Calculated properties

Q: What does PET-OMAD-S (machine-learned potential) give for orthorhombic In3GaPAs3 in Pmm2, no. 25?
A: The volume per atom is 26.1 Å3/atom.

Task: estimate the LDA result for orthorhombic In3AlAs3Sb in Amm2, no. 38.
Answer: volume per atom 27.9 Å3/atom

Task: estimate the LDA result for D1a MoNi4.
Answer: volume per atom 10.9 Å3/atom
As measured, it has a volume of 11.66 Å³/atom (diffraction).

Q: What does PBE give for MgZnO2 in Cm?
A: The volume per atom is 12.3 Å3/atom.